First-principles data

| Crystal | Symmetry | System | Theory | V/N [Å³ per atom] | measured |
|---|---|---|---|---|---|
| In3GaN2As2 | #156 | - | PET-MAD-S 1.6 (machine-learned potential) | 20.1 | - |
| AgZr6Al | #123 | - | PET-OMat-S (machine-learned potential) | 21.2 | - |
| BeZn3SeTe3 | #8 | - | DFT (r2SCAN) | 25.6 | - |
| TiSe2 | #160 | - | r²SCAN+rVV10 | 22.3 | TiSe2 (P-3m1): volume = 21.80 Å³/atom (diffraction) |
| Ga5AlP4As2 | P3m1 | +2% uniaxial strain along [11-20] | DFT (r2SCAN) | 21.6 | - |
| Li2Ba2SbAs | #187 | - | DFT (PBEsol) | 28.5 | - |
| 3R-NbS2 | - | - | HSE06+D3(BJ) | 18.1 | - |
| CuAl3As2Se2 | #115 | - | DFT (r2SCAN) | 22.2 | - |
| Pb2HgSeTe2 | #44 | - | PET-OMat-S (machine-learned potential) | 31.5 | - |
| Zr2MoAu | #225 | +1% biaxial strain in the (001) plane | DFT (PBEsol) | 18.7 | - |
| WC-type ZrS | - | +1% biaxial strain in the (10-10) plane | PET-OMAD-S (machine-learned potential) | 17.5 | unstrained ZrS (P4/nmm): volume = 19.88 Å³/atom (diffraction) |
| Ba2SrCaBi2Br2 | R3m | - | rev-vdW-DF2 | 42.0 | - |